Calculated properties

| crystal | symmetry | case | functional | remark | average volume per atom [Å^3/atom] | experiment |
|---|---|---|---|---|---|---|
| Rb$_{2}$NbSeBr$_{3}$Cl$_{2}$ | No. 42 | - | PBEsol | - | 30.4 | - |
| SnSi$_{7}$ | No. 121 | -2% biaxial strain in the (001) plane | PBEsol | - | 21.0 | - |
| MoTe$_{2}$ | No. 187 | - | r²SCAN+rVV10 | - | 26.6 | MoTe2 (P63/mmc): volume 24.96 Å³/atom (diffraction) |
| B$_{7}$NP$_{6}$ | No. 119 | -3.6% uniaxial strain along [001] | PBEsol | - | 10.5 | - |
| Zr4Cu | I4/mmm | - | SG4 | - | 20.1 | - |
| CdHgZn$_{2}$Se$_{4}$ | No. 156 | - | PET-OMAD-S+D3(BJ) (machine-learned potential) | - | 24.5 | - |
| TaRh2Zn | I4/mmm | - | HSE06 | - | 14.5 | - |
| CaMnF6 | R-3 | -3% uniaxial strain along [0001] | r²SCAN | - | 14.0 | - |
| Al$_{3}$Ga$_{2}$PAs$_{4}$ | No. 44 | at 1 GPa | GFN1-xTB (tight binding) | - | 22.0 | - |
| Cs$_{2}$KAc$_{3}$Te$_{6}$ | No. 12 | - | PBEsol | - | 43.2 | - |
| PtRh$_{3}$Cu$_{2}$Al$_{6}$ | No. 107 | - | PBEsol | - | 13.2 | - |
| Cd$_{3}$Sc$_{3}$Sb$_{3}$SeS$_{2}$ | No. 8 | - | HSE06 | - | 31.1 | - |
| spinel Sc$_{2}$CdSe$_{4}$ | - | - | r²SCAN | - | 25.6 | - |
| AlB4P3As2 | R3m | at 1.5 GPa | r²SCAN | - | 14.0 | - |
| ScRuNiIn | F-43m | - | HSE06 | - | 15.7 | - |
| LaAu2ZnGa | I-4m2 | - | vdW-DF-cx | doubtful: it relaxed to a cell whose proportions differ from the given one's by over 8% | 20.6 | - |
| Hf$_{4}$ZrS$_{9}$Te | No. 156 | - | r²SCAN+D3(BJ) | - | 23.2 | - |
| LaAuCdSb$_{2}$ | No. 156 | - | HSE06 | - | 29.8 | - |
| In$_{3}$GaSbAs$_{3}$ | No. 38 | - | optPBE-vdW | - | 30.1 | - |
| Mg$_{2}$LaPd$_{2}$ | No. 139 | - | r²SCAN+SOC | - | 21.5 | - |
| Sc$_{4}$ZrN$_{4}$ | No. 87 | - | r²SCAN | - | 12.9 | - |
| graphite (C) | P63/mmc | -1% uniaxial strain along [1-100] | LDA | - | 8.5 | unstrained C (P63/mmc): volume 8.82 Å³/atom (diffraction) |
| VCr$_{7}$ | No. 139 | - | r²SCAN+rVV10 | - | 11.4 | - |
| Ta$_{4}$Nb$_{4}$MnFe | No. 65 | +0.8% uniaxial strain along [010] | HSE06 | - | 16.4 | - |